Formula; Symmetry; Case; experimental value; Theory; Remark; Result
InTe; R3m, no. 160; free-standing 2D crystal, thickness 1 layer; -; r2SCAN+D3(BJ); -; valence band maximum below the vacuum level 5.72 eV
ordered Ta₀.₅Nb₀.₅WS₄; Pmm2, no. 25; Sb replacing W (Sb_{W}) (site 2 of 2), on 1 of 4 sublattice sites; -; PBE+D3(BJ); -; D(E) averaged from about 0.4 eV below to about 0.4 eV above EF 0.363 states/eV per atom
rock-salt SnAs; Fm-3m; -; -; PBE; -; "D(E) averaged from about 0.4 eV below to about 0.4 eV above EF 0.382 states/eV per atom; Voigt–Reuss–Hill shear modulus 33.79 GPa; polycrystalline Young's modulus (Hill) 86.14 GPa; second-order elastic constant C11 139.4 GPa; second-order elastic constant C12 25.79 GPa; second-order elastic constant C44 23.53 GPa"
Al2TeSe; -; neutral Te vacancy in a sheet, 36-atom cell, from the pure elements; -; r²SCAN; -; formation energy E_f 2.41 eV
BaNCSCl; P21/m; (010) surface, 9.2 Å film; -; PBEsol; -; surface energy 0.28 J/m²
SnCuO₂; P4mm, no. 99; -; -; PBE+D3(BJ); -; "unit-cell parameter a 3.844 Å; unit cell dimension c 4.150 Å; calculated density 5.800 g/cm^3; mean nearest-neighbour (NN) spacing 2.031 Å; average spacing between adjacent layers 4.150 Å"
PtVSi(1 1 0); F4̄3m, no. 216; film thickness 8.2 Å; -; PBE; -; magnetic moment per atom 0.33 μB per atom
ordered In₀.₇₅Ga₀.₂₅P; Amm2, no. 38; (001) biaxial strain, ε∥ = -0.75%; In0.75Ga0.25P (P63mc): band gap = 1.6 eV (nanostructure, 10 K, photoluminescence assigned to band-to-band emission); rSCAN; -; "theoretical widest DOS gap near the Fermi level EF 1.012 eV; theoretical energy of the lowest unoccupied state relative to the highest occupied state 1.012 eV"
Cu₃AgO₂(1 1 0); Cmce, no. 64; film thickness 4.4 Å; -; PBEsol; doubtful: the cells may differ in a second way, such as a distortion that only some of them made, so their differences needn't come from the stated change; theoretical minimum vertical band gap 0.701 eV
RhLaO₃(0 0 1); Pnma, no. 62; film thickness 10.9 Å; -; r²SCAN; -; valence band maximum below the vacuum level 4.42 eV
WTaSe₄; Cm, no. 8; free-standing 2D crystal, 2L; -; PBE+D3(BJ); -; "mean nearest-neighbour (NN) spacing 2.554 Å; separation of the outermost nuclei along the surface normal 9.690 Å; average spacing between adjacent layers 6.278 Å"
NbSi₂; -; (0001) thin film, thickness of about 9 Å, with substitution of the outermost Nb by Ta; -; WC; -; D(E) averaged from about 0.2 eV below to about 0.2 eV above EF 0.767 states/eV per atom